Computed values

At the DFT (PBEsol) level, Cd₃SiO₅ (tricadmium silicate) (No. 129) ((001) biaxial strain, ε = +0.5%) shows a strain along the (001) plane normal of -0.640 %. At the MACE-MPA-0 (machine-learned potential) level, NbTaAl6 (Cmmm) shows an incompressibility of 161 GPa. At the DFT (PBEsol) level, S4 Si1 Zr1 (No. 166) shows a N(E) within ~0.2 eV of EF of 0.447 states/eV per atom. According to MACE-MPA-0 (machine-learned potential), ordered Hf₀.₂₅Zr₀.₅Ti₀.₂₅O₂ (No. 21) (-2% [100] uniaxial strain) has a total energy per atom referenced to zero strain of 2.237 meV/atom and a longitudinal stress in uniaxial tension (+) or compression (−) of -2.556 GPa. At the DFT (PBE) level, ordered Sn₀.₅Ge₂Si₀.₅N₄ (No. 12) ((010) biaxial strain, ε = +2.4%) shows a conduction-band effective mass of 0.15 m_0. At the DFT (PBEsol) level, Ni1 O6 Zn5 (No. 156) shows a N(E) within ~0.4 eV of EF of 0.180 states/eV per atom, a degree of spin polarisation around EF of -75.93 % and a largest local spin magnetic moment μ_spin of 1.527 μ_B. At the r2SCAN meta-GGA level, O8 P4 Zr7 (No. 2) shows a calculated band gap of 0.8 eV. At the DFT-LDA level, ordered In₀.₇₅Ga₀.₂₅Te₀.₅Se₀.₅ (No. 156) ((0001) biaxial strain, ε = +1.6%) shows a total energy per atom referenced to zero strain of 3.583 meV/atom and a mean biaxial stress (tension positive) of 1.159 GPa. According to DFT (PBEsol), ordered Ge₀.₅Si₀.₅O₂ (No. 113) ((001) biaxial strain, ε = +2%) has a conduction-band effective mass of 0.33 m_0. According to DFT (PBE), Ge1 Si1 Ta1 Ti1 (No. 47) ((010) biaxial strain, ε = -3%) has a maximum distance from Si to its first-shell neighbors of 3.034 Å and a strain along the (010) plane normal of 2.107 %. At the MEAM (force field) level, zinc-blende aluminum nitride shows an energy relative to wurtzite of 29.97 meV/atom. At the r2SCAN+SOC level, C1 Lu1 Ru3 (No. 221) ((110) biaxial strain, ε = +2.4%) shows a N(E) within ~0.2 eV of EF of 0.644 states/eV per atom. According to PET-OMat-S (machine-learned potential), C1 Ge3 Si4 (No. 38) (+0.8% [010] uniaxial strain) has a mean atomic volume of 19 Å^3/atom. According to DFT (PBE), Fe1 In1 O3 (No. 148) (remark: doubtful) has a calculated direct band gap of 0.948 eV. At the rev-vdW-DF2 level, B5 In1 N3 P3 (No. 156) (remark: doubtful: the k-mesh, or the interpolation on it, may be too coarse) shows a N(E) within ~0.4 eV of EF of 0.096 states/eV per atom. At the DFT (PBEsol) level, Hf4WSi5 (R-3m) (remark: doubtful) shows a N(E) within ~0.2 eV of EF of 0.296 states/eV per atom. At the DFT (PBEsol) level, O9 Pb3 Sn1 Ti2 (No. 35) shows a crystal density of 8.372 g/cc, a mean NN distance of 2.030 Å, a cell length a of 5.577 Å, a unit-cell edge length b of 16.73 Å, a cell parameter along the c axis of 4.166 Å and an average distance from the Sn site to its 6 nearest neighbors of 2.063 Å. At the PBE+D3(BJ) level, As1 Au1 Cl1 Sb1 (No. 156) shows a mean atomic volume of 25 Å^3/atom. At the DFT (PBE) level, CdSe (cadmium selenide) (No. 194) (remark: doubtful) shows a N(E) within ~0.2 eV of EF of 0.018 states/eV per atom. According to DFT-LDA, C1 Pb1 Se1 Sn1 (No. 160) has a mean atomic volume of 25 Å^3/atom. According to r2SCAN meta-GGA, Hf3InN4 (Pm-3m) has a N(E) within ~0.2 eV of EF of 0.294 states/eV per atom. Experiment gives Sn (I41/amd) a volume of 27.05 Å³/atom (diffraction). At the DFT (PBE) level, face-centered cubic tin shows a mean atomic volume of 28 Å^3/atom. According to MACE-MPA-0+D3(BJ) (machine-learned potential), 2H-SnS2 (P-3m1) (+0.5% biaxial strain in the (0001) plane) has a lowest zone-center optical phonon frequency (negative if imaginary) of 200.0 cm^-1. At the r2SCAN+rVV10 level, ThTi₂O₆ (thorium titanate) (No. 15) (+0.5% [010] uniaxial strain) shows a conduction-band effective mass of 3.05 m_0.